Calculated properties

r2SCAN gives TlScLi<sub>2</sub>S<sub>2</sub>Se<sub>2</sub> [No. 1] (-2.25% uniaxial strain along [010]) a lowest q = 0 optical phonon frequency ν<sub>opt</sub> (minus sign if imaginary) of 62.84 cm-1. HSE06 predicts that CsRbI<sub>2</sub>O<sub>6</sub> [No. 6] has a calculated electronic band gap of 4.33 eV. r2SCAN gives In<sub>2</sub>TlCsCl<sub>4</sub> [No. 10] a mass density of 4.171 g/cm3, a mean nearest-neighbour (NN) spacing of 3.230 Å, a unit-cell parameter a of 8.002 Å, a b of 4.656 Å, a c lattice constant of 8.044 Å and a lattice parameter β (conventional cell) of 109.7 °. r2SCAN predicts that RbN3 [R-3m] (remark: doubtful) has a directional harmonic mean hole mass ⟨1/m<sub>h</sub>*⟩⁻¹ of 2.368 m_0. LDA gives Hg3Ag [Cmmm] (remark: doubtful: it relaxed to a cell whose proportions differ from the given one's by over 8%) a lowest q = 0 optical phonon frequency ν<sub>opt</sub> (minus sign if imaginary) of 58.49 cm-1. r2SCAN predicts that AlVZnO<sub>4</sub> [No. 74] has a mean atomic volume of 10.0 A^3/atom. r2SCAN gives Mg<sub>2</sub>SrH<sub>6</sub> [No. 162] (-2.25% biaxial strain in the (11-20) plane) a strain energy per atom of 2.912 meV atom⁻¹ and a mean in-plane stress σ<sub>∥</sub> (positive = tensile) of -1.637 GPa. PET-OMAD-S (machine-learned potential) predicts that Ga<sub>2</sub>AgGe [No. 123] (remark: without LO-TO splitting) has an ω<sub>max</sub>(Γ) of 150 cm-1. r2SCAN gives HfGe [No. 63] an electron-phonon resistivity at 300 K of 26.7 μΩ-cm. Experimentally, HfGe (Pnma) has a resistivity of 160 μΩ cm (polycrystal, 293 K, four-probe). r2SCAN gives TiNbAl [P63/mmc] (+2.4% shear strain between [11-20] and [1-100]) (remark: without LO-TO splitting) an ω<sub>max</sub>(Γ) of 363 cm-1. PBEsol predicts that YRhAl5 [P4/mmm] has a lowest q = 0 optical phonon frequency ν<sub>opt</sub> (minus sign if imaginary) of 152.8 cm-1, a phonon resistivity ρ<sub>ph</sub> perpendicular to c at T = 300 K of 9.014 μΩ-cm, a phonon-limited resistivity along the c axis at 300 K of 17.95 μΩ-cm, an electron-phonon interaction constant lambda of 0.238 and an electronic MFP λ<sub>e</sub> (T = 300 K) of 15.68 nm. WC gives AlCoIrZr [No. 216] (+2.4% biaxial strain in the (001) plane, other dimensions held) a near-Fermi-level density of states (DOS, window half-width ≈ 0.2 eV) of 0.340 states/eV per atom, an average Fermi velocity of 3.908 10⁵ m/s, a spin polarization P close to the Fermi level of 85.08 % and a maximum atom-resolved spin moment of 1.015 Bohr magnetons.